Simulation summary

WC gives TiZrBa$_2$O$_6$ in P4/mmm ((110) biaxial strain, ε = +1.5%) a calculated smallest direct gap of 2.113 eV. HSE06+D3(BJ) predicts that CuPt-ordered In$_2$PAs has a calculated smallest direct gap of 0.847 eV. GW (G0W0@PBE) gives gamma-CuBr in F$\bar{4}$3m a calculated smallest direct gap of 0.967 eV. Measurements on it find a band gap of 3.08 eV (γ, cubic, direct, at low temperature). HSE06@PBE gives LuLaO$_3$ in P3m1 a calculated smallest direct gap of 6.074 eV. Experiment gives LuLaO3 (Pnma) an optical gap of 5.6 eV (at an unstated temperature, on a single crystal).